r2SCAN run on LuTaW4 (F-43m) finished: calculated band gap = 0.00 eV
r2SCAN run on SnCdNa2 (P63/mmc) finished: calculated band gap = 0.00 eV
HSE06 run on CuNaCO3 (P21/m) finished: calculated band gap = 3.10 eV
HSE06 run on Cr2Li2O7 (C2/m) finished: calculated band gap = 3.78 eV
DD-RSH-CAM with spin-orbit coupling run on Cs2NaGaAs2 (Ibam) finished: calculated band gap = 2.11 eV
HSE06 run on TlAsS2 (R-3) finished: calculated band gap = 2.08 eV [lab value: TlAsS2 (lorandite, P21/c): band gap = 1.8 eV]
r²SCAN+rVV10 run on CaLi2C6P (P3m1) finished: calculated band gap = 0.00 eV
HSE06 run on AgNbCl6 (P312) finished: calculated band gap = 2.10 eV
HSE06+D3 run on AlSiS (R-3m) finished: calculated band gap = 1.37 eV
G0W0 with spin-orbit coupling run on molybdomenite (PbSeO3) finished: calculated band gap = 4.39 eV [lab value: band gap = 3.17 eV]
G0W0 with spin-orbit coupling run on BiO2 (C2/c) finished: calculated band gap = 2.49 eV [lab value: band gap = 2.0 eV (powder)]
HSE06 run on TlC4N3 (P-1) finished: calculated band gap = 3.82 eV
HSE06 run on Hg2O (C2/c) finished: calculated band gap = 1.48 eV
HSE06 run on Na2ThF6 (P321) finished: calculated band gap = 9.12 eV
r2SCAN run on Bi2Sn2Sr (P-3m1) finished: calculated band gap = 0.00 eV
HSE06 run on RbSnCl3 (P21/m) finished: calculated band gap = 3.75 eV
an optimally tuned hybrid with spin-orbit coupling run on AuTlCl4 (C2/c) finished: calculated band gap = 2.95 eV
DD-r²SCANH with spin-orbit coupling run on GaNaTe2 (Fdd2) finished: calculated band gap = 2.51 eV
r2SCAN run on ZrInH (P-6m2) finished: calculated band gap = 0.00 eV
HSE06 run on Ga2GeTe (Pmc21) finished: calculated band gap = 0.91 eV
HSE06 run on Re2Sb4O13 (P-1) finished: calculated band gap = 3.64 eV
HSE06 run on HfInF7 (Cmcm) finished: calculated band gap = 7.39 eV
HSE06 run on Bi2PdYLi3 (R3m) finished: calculated band gap = 0.21 eV
HSE06 run on GeB2O5 (P3221) finished: calculated band gap = 7.07 eV
r2SCAN run on NiP2 (P21/c) finished: calculated band gap = 0.00 eV [lab value: NiP2 (monoclinic, C2/c): band gap = 0.5 eV (polycrystal, thermal gap, extrapolated to 0 K, resistivity versus temperature)]
r2SCAN run on ZrCaLi2Se4 (C2) finished: calculated band gap = 1.77 eV
HSE06 run on Pb2CaBr6 (Immm) finished: calculated band gap = 3.91 eV
evGW0 run on BaNa4P2 (R-3m) finished: calculated band gap = 2.09 eV
HSE06 run on HfOS (R-3m) finished: calculated band gap = 3.40 eV
r2SCAN run on Pb2Yb (Cmmm) finished: calculated band gap = 0.00 eV
r2SCAN run on Sr3Ga2N2H (I4/mmm) finished: calculated band gap = 0.00 eV
r²SCAN+rVV10 run on NaSbSe2 (R-3m) finished: calculated band gap = 0.91 eV [lab value: NaSbSe2 (Fm-3m): band gap = 1.3 eV (298 K, approximate)]